- stannite-type Cu2Se4SnZn: r²SCAN+D4 E_form -0.5 eV atom⁻¹ [expt.: Cu2Se4SnZn (I-4): formation enthalpy = -392 kJ/mol (calorimetry of direct synthesis from the elements)]
- Li2SO4·H2O (P21): HSEsol clamped-ion dielectric permittivity ε(∞) 2.16
- Dy3Ga5O12 (Ia-3d): r²SCAN+D3 static k value 12 [expt.: static permittivity = 12.15 (ceramic, at 14.6 GHz)]
- In2O16Rb2Te6 (P-1, triclinic): revPBE calculated band-gap energy 3.1 eV
- OZn: revPBE (remark: the highest polar mode's) zone-centre transverse optical phonon frequency 352 cm^-1 [expt.: zone-centre TO phonon = 380 cm⁻¹ (wurtzite, A1 (E parallel to c))]
- hcp Y (P63/mmc, hexagonal): rVV10 shear modulus of a randomly oriented polycrystal 27.4 GPa, Young's modulus (isotropic average) 67.8 GPa, Poisson coefficient ν in the isotropic approximation 0.237, elastic stiffness constant C11 81.3 GPa, elastic stiffness constant C12 24.1 GPa, elastic stiffness constant C13 23.3 GPa [expt.: shear modulus = 25.5 GPa (α), Young's modulus = 66.29 GPa, Poisson's ratio = 0.27 (α), C11 = 77.9 GPa, C12 = 28.5 GPa (hexagonal, single crystal, 298 K, adiabatic), C13 = 21 GPa (hcp, single crystal, 350 K)]
- B2 NiTi (Pm-3m, cubic): RPBE elastic stiffness constant C33 170 GPa, elastic stiffness constant C44 47.1 GPa, elastic stiffness constant C66 47.1 GPa [expt.: C44 = 40 GPa (B2)]
- 3R-CuInO2: r²SCAN+D4 (remark: the highest of several in any direction) long-wavelength LO phonon frequency ω_LO 722 cm^-1
- c-N4Zr3: PBEsol volume per atom 11 Å3/atom [expt.: volume = 10.94 Å³/atom (diffraction)]
- AsIn: r²SCAN+rVV10 v_L 4.19 km/s, transverse sound velocity 2.26 km/s, Debye temperature T_D 244 K [expt.: longitudinal speed of sound = 4.28 km/s, transverse speed of sound = 2.35 km/s, Debye temperature = 251 K (cubic)]
- L21 AlNi2Zr: r²SCAN+rVV10 local spin moment on Ni 0.00 Bohr magnetons
- RbOs2O6 (Fd-3m): HSE06 E_form -1.1 eV atom⁻¹
- B2CNi2Y (I4/mmm, tetragonal): vdW-DF-cx a-axis length 3.514 Å, lattice parameter c 10.363 Å [expt.: a = 3.529, c = 10.538 Å (300 K)]
- LiSrBO3 (P21/c): HSEsol E_form -2.8 eV atom⁻¹
- antifluorite GeMg2: r2SCAN incompressibility 56 GPa [expt.: bulk modulus = 54.6 GPa (Voigt average from measured stiffnesses)]
- orthoferrite FeO3Y: vdW-DF2 (remark: in its own antiferromagnetic order) magnetic moment 0.0 Bohr magnetons per atom
- BaHgSe2 (Pmc21, orthorhombic): HSEsol a-axis length 4.348 Å, unit-cell edge length b 14.809 Å, lattice parameter c 7.569 Å [expt.: a = 4.358, b = 14.881, c = 7.59 Å (153 K, diffraction, on the paper's own axes)]
- beta-MnS: revPBE calculated smallest direct band-gap energy E_g,dir 1.51 eV
- F4OW (P-1, triclinic): PET-MAD (a learned potential that was trained on r²SCAN), at its own relaxed structure and not DFT's E_form -2.8 eV atom⁻¹ [expt.: F4OW (C2/m): formation enthalpy = -1414.5 kJ/mol, or -2.4434 eV/atom (298 K)]
- CaCu5-type LaNi5 (P6/mmm, hexagonal): LAK magnetic moment 0.4 Bohr magnetons per atom
- alpha-FeP4: optB86b-vdW volume per atom 14 Å3/atom [expt.: FeP4 (C2221): volume = 14.13 Å³/atom (diffraction)]
- chalcopyrite CuFeS2: r²SCAN+D3 (remark: D3 may have made this false) local spin moment on Fe 3.33 Bohr magnetons [expt.: ordered moment = 3.85 μB (chalcopyrite, tetragonal, for Fe, powder neutron diffraction)]
- C15 ZrMo2 (Fd-3m): r²SCANh incompressibility 203 GPa [expt.: bulk modulus = 200.4 GPa]
- greenockite (CdS): revPBE shear modulus of a randomly oriented polycrystal 17.3 GPa, Young's modulus (isotropic average) 46.3 GPa, Poisson coefficient ν in the isotropic approximation 0.341, elastic stiffness constant C11 73.1 GPa, elastic stiffness constant C12 39.7 GPa, elastic stiffness constant C13 32.6 GPa [expt.: shear modulus = 15 GPa, Young's modulus = 45 GPa, Poisson's ratio = 0.38, C11 = 88.4 GPa (greenockite, single crystal), C12 = 53.21 GPa (hexagonal, single crystal, 298 K), C13 = 47.9 GPa (hexagonal, single crystal, 293 K, ultrasonic)]